Computed values

HISS run on tungsten oxide (WO3) (space group P2_1/c, #14) finished: cell volume per atom = 14 Å3/atom; vs experiment: WO3 (P4/nmm): volume 13.83 Å³/atom (diffraction)
r²SCAN+SOC run on PbGeTe4 (space group I422, #97), -0.5% isotropic strain within the (001) plane finished: DOS within ~0.2 eV of EF = 0.149 states/eV per atom, total energy per atom referenced to zero strain = 0.451 meV per atom, average in-plane stress (σxx + σyy)/2 (tensile > 0) = -0.448 GPa